Simulation summary

PrAs (Fm-3m, no. 225), geometry optimized at the r²SCAN+rVV10 level by HISS (remark: 4f levels left out) => calculated VBM–CBM gap 0.00 eV
orthorhombic Sb2Se3 (Pnma) by RPBE (remark: it relaxed far from the starting structure; without LO-TO splitting) => highest Γ-point phonon frequency 228 cm⁻¹; vs experiment: highest zone-centre phonon 213 cm⁻¹ (at 300 K, by Raman spectroscopy, on a single crystal)
fluorite CaF2 by r2SCAN+D4 => sound velocity, longitudinal 6.82 km s⁻¹, vT 3.72 km s⁻¹, Debye temperature TD 517 K; vs experiment: longitudinal speed of sound 6.68 km/s (fluorite), transverse speed of sound 3.68 km/s (273.1 K, Hill average of single-crystal constants), Debye temperature 474 K (representative value)
orthorhombic GeSe by vdW-DF-cx => cell volume per atom 22.4 Å³/atom; vs experiment: volume 22.57 Å³/atom (diffraction)
thenardite (Na2SO4) (Fddd, no. 70) by DFT-LDA => calculated VBM–CBM gap 5.27 eV
rock salt RbCl by B3LYP => calculated VBM–CBM gap 6.33 eV; vs experiment: band gap 8.2 eV (rocksalt, 80 K, direct, Γ15(3/2)-Γ1 interband threshold, optical absorption)
monoclinic TaNi3 by vdW-DF2 => Ni spin magnetic moment ms 0.00 Bohr magnetons
NiO (Fm-3m) by GGA-PBE => bulk elastic modulus 194 GPa; vs experiment: bulk modulus 199 GPa (bunsenite, isothermal, XRD compression)
CsCl-type CsBr (Pm-3m, no. 221) by revPBE+D3 => ε(0) 8.5; vs experiment: static permittivity 6.5 (CsCl type, at 970 kHz)
anglesite (PbSO4) by r2SCAN+D3 => high-frequency dielectric constant ε∞ 3.56
tetragonal BiOI by r2SCAN+rVV10 (remark: the highest of several in any direction) => longitudinal-optical (LO) phonon frequency at the Brillouin zone center 498 cm⁻¹
orthorhombic CrB by revTPSS => Cr spin magnetic moment ms 0.00 Bohr magnetons